At the PBE level, Pr2Co3Ge5 [Ibam, #72] shows a mean atomic volume of 17.4 A^3/atom.

At the PBE+D3(BJ) level, tetradymite-type Sb2SeTe2 (-1.5% uniaxial strain along [11-20]) shows a mean atomic volume of 29.5 A^3/atom. As measured, unstrained Sb2SeTe2 (R-3m) has a volume of 30.32 Å³/atom (302 K, diffraction).

At the PET-OMat-S (machine-learned potential) level, ordered SrHf0.5Ti0.5O3 [P4/mmm, #123] (at 10 GPa) shows a mean atomic volume of 12.6 A^3/atom.

According to PBE, ordered Zr0.5Ti0.5O2 [P21212, #18] (-1.5% biaxial strain in the (010) plane) has a mean atomic volume of 11.4 A^3/atom.

At the GFN1-xTB (tight binding) level, ordered CoNiSi0.75Ge0.25 [Pm, #6] (-2% uniaxial strain along [010]) shows a mean atomic volume of 11.3 A^3/atom.

At the GFN1-xTB (tight binding) level, WNbS2Se2 [P-6m2, #187] shows a mean atomic volume of 17.4 A^3/atom.

At the r2SCAN level, Li4GeCO6 [C2, #5] (at 12 GPa) shows a mean atomic volume of 8.5 A^3/atom.

At the rVV10 level, Si2CGe [P-6m2] (at 1 GPa) shows a mean atomic volume of 21.0 A^3/atom.

At the PBE level, YLuO3 [P3m1, #156] (P3m1 order with 50% unlike pairs) shows a mean atomic volume of 13.4 A^3/atom.

At the PBE level, Ta2Mo2GeSi7 [P4mm] shows a mean atomic volume of 14.4 A^3/atom.

According to LDA, trigonal Se [P3121] (+2% uniaxial strain along [11-20]) (remark: doubtful: it relaxed to a cell whose proportions differ from the given one's by over 8%) has a mean atomic volume of 23.1 A^3/atom. In the lab, unstrained Se (P3221) shows a volume of 27.10 Å³/atom (diffraction).

According to r2SCAN, Ta4ZrCN4 [R3m, #160] (at 7.5 GPa) has a mean atomic volume of 10.8 A^3/atom.

According to PBEsol, GaAlO3 [R3, #146] (+1% biaxial strain in the (0001) plane) has a mean atomic volume of 9.8 A^3/atom.

At the rigid-ion Morse (force field) level, Mg6ZnO7 [C2/m, #12] (+1% biaxial strain in the (100) plane) shows a mean atomic volume of 9.6 A^3/atom.

According to PET-MAD-S 1.6 (machine-learned potential), cubic SrTiO3 [Pm-3m] (at 4 GPa) has a mean atomic volume of 11.7 A^3/atom. Experiment gives SrTiO3 (Pm-3m) at ambient pressure a volume of 11.91 Å³/atom (diffraction).

At the PBEsol level, TiWMoC2 [R3m, #160] shows a mean atomic volume of 11.4 A^3/atom.

At the PW91 level, ordered Si0.5Ge0.5 [P63/mmc, #194] shows a mean atomic volume of 18.4 A^3/atom.

At the LDA level, Ni2CuSn [F-43m, #216] (at 4.5 GPa) shows a mean atomic volume of 12.2 A^3/atom. Measurements on Ni2CuSn (Fm-3m) at ambient pressure find a volume of 13.05 Å³/atom (diffraction).

According to PBEsol, ordered NiAs0.5Sb0.5 [P-6m2, #187] (at 2 GPa) has a mean atomic volume of 15.2 A^3/atom.

At the GFN1-xTB (tight binding) level, ordered Al0.5Ga0.5P [P3m1, #156] shows a mean atomic volume of 21.9 A^3/atom.

According to PBEsol, beta-brass (CuZn) [Pm-3m] has a mean atomic volume of 12.3 A^3/atom. In experiments on CuZn (Pm-3m), the volume is 12.77 Å³/atom (diffraction).

According to PBEsol, Pd2PtNiGe2 [P-6m2, #187] has a mean atomic volume of 14.1 A^3/atom.

At the PBE level, MgAl5 [P2/m] shows a mean atomic volume of 17.4 A^3/atom.

According to GFN1-xTB (tight binding), ordered PbS0.25Se0.5Te0.25 [Cm, #8] has a mean atomic volume of 26.2 A^3/atom.